First-principles data

r²SCAN+rVV10 gives Ba2BiTaO6 [R-3] (+2% biaxial strain in the (0001) plane, other dimensions held) a theoretical band gap Eg of 2.90 eV. Measurements on Ba2BiTaO6 (R-3) find a band gap of 3.2 eV (film, 40 nm, optical absorption). HSE06@PBE gives TaNbO₅ [C2/m] (at 3 gigapascals) a theoretical band gap Eg of 3.74 eV. vdW-DF predicts that ordered SnS₀.₂₅Se₀.₇₅ [P4/mmm] (remark: doubtful: so small a gap may close between the k-points) has a theoretical band gap Eg of 0.05 eV. Measurements on SnS0.25Se0.75 (alloy, Pnma) find a band gap of 0.94 eV (300 K). HSE06@PBE gives InGaO₃ [Cm] (-0.8% strain applied along the [001] axis) a theoretical band gap Eg of 2.76 eV. In the lab, unstrained InGaO3 (β-Ga2O3 type, C2/m) shows a band gap of 3.3 eV (approximate). hybrid DFT (HSE06) gives NbFeP [F4̄3m] a theoretical band gap Eg of 1.31 eV. HSE06@PBE predicts that ordered Sn₀.₅Ge₀.₅O [Cmc2₁] has a theoretical band gap Eg of 2.27 eV. HSE06+D4 predicts that K₃In₃Bi₂ [P6̄m2] (using the K₃Na₃Bi₂ cell parameters) has a theoretical band gap Eg of 0.00 eV. HSE03 gives alpha-quartz-type gallium arsenate [P3₁21] a theoretical band gap Eg of 4.87 eV. DFT (r2SCAN) gives LaAlTa₂O₈ [C2] (under biaxial strain of -1% in the (100) plane) a theoretical band gap Eg of 3.91 eV. PBE0@PBE gives BiInGa₂O₆ [R3] (applied [11̄00]–[0001] shear of +1.2%) a theoretical band gap Eg of 3.65 eV. HSE06@PBE gives MoSeTe [P6̄m2] a theoretical band gap Eg of 1.07 eV. PBE0 gives SnSSe [Cc] (-0.8% strain applied along the [010] axis) a theoretical band gap Eg of 3.18 eV. As measured, SnSSe (alloy, P-3m1) has a band gap of 1.59 eV (nanostructure, diffuse reflectance). HSE06@PBE predicts that ordered Ga₁.₅In₀.₅O₃ [Cm] (at 7.5 gigapascals) has a theoretical band gap Eg of 3.64 eV. Experimentally, Ga1.5In0.5O3 (alloy) has a band gap of 4.55 eV (PLD film). HSE06@PBE gives B-tantalum pentoxide [C2/c] a theoretical band gap Eg of 5.01 eV. In experiments on Ta2O5 (phase not stated), the band gap is 3.9 eV. DFT (r2SCAN) predicts that YPbPSe [P4/mmm] (using the YPbPS cell parameters) has a theoretical band gap Eg of 0.00 eV. PBE0 predicts that CuAu-ordered Ga2SbAs [P-4m2] has a theoretical band gap Eg of 1.15 eV. As measured, GaAs0.5Sb0.5 (alloy, F-43m) has a band gap of 0.81 eV. DFT (LDA) predicts that GeHg₂SnO₅ [P3m1] has a theoretical band gap Eg of 0.00 eV. hybrid DFT (HSE06) predicts that GeSnCSe [R3m] (at 2 gigapascals) has a theoretical band gap Eg of 0.00 eV. DFT-PBEsol predicts that a two-dimensional crystal of ordered Sn₀.₅Ge₀.₅O₂ (uniaxial strain of -0.8% parallel to the shortest primitive vector) has a theoretical band gap Eg of 3.07 eV. HSE06@PBE gives LaYO3 [P-3m1] (+1.2% biaxial strain in the (0001) plane) a theoretical band gap Eg of 5.68 eV. mBJ predicts that γ-silicon nitride (+1.6% (001) biaxial strain, out-of-plane dimension fixed) has a theoretical band gap Eg of 4.45 eV. Experimentally, unstrained Si3N4 (c (cubic), Fd-3m) has a band gap of 4.8 eV. RPBE gives NbCo2NiSi2 [Pmn21] a theoretical band gap Eg of 0.00 eV. vdW-DF predicts that ordered K₀.₅Na₀.₅Ta₀.₅Nb₀.₅O₃ [Pmmm] has a theoretical band gap Eg of 1.85 eV. GLLB-SC predicts that CdSnO2 [P4/nmm] (at 2 GPa) has a theoretical band gap Eg of 1.62 eV. DFT-PBEsol predicts that Mg₂CdO₃ [C2/m] (under biaxial strain of +1.5% in the (100) plane) has a theoretical band gap Eg of 1.82 eV. DFT (LDA) gives ordered TlCl₀.₅I₀.₅ [R3̄m] a theoretical band gap Eg of 1.50 eV. r²SCAN+D3(BJ) predicts that K2CdF2Cl2 [P4/mmm] has a theoretical band gap Eg of 4.11 eV. DFT-PBEsol predicts that CoCu [Cmmm] (at 10 gigapascals) has a theoretical band gap Eg of 0.00 eV. SCAN gives rock-salt LiCl [Fm-3m] a theoretical band gap Eg of 7.58 eV. As measured, it has a band gap of 9.4 eV (rock salt, mostly low-temperature values). hybrid DFT (HSE06) predicts that InAl3B2N6 [P3m1] has a theoretical band gap Eg of 2.04 eV. DFT (LDA) predicts that Nb₂MnB₂ [P4/mbm] (magnetic ordering: ferromagnetic) has a theoretical band gap Eg of 0.00 eV. hybrid DFT (HSE06) gives tetragonal lead titanate [P4mm] a theoretical band gap Eg of 3.22 eV.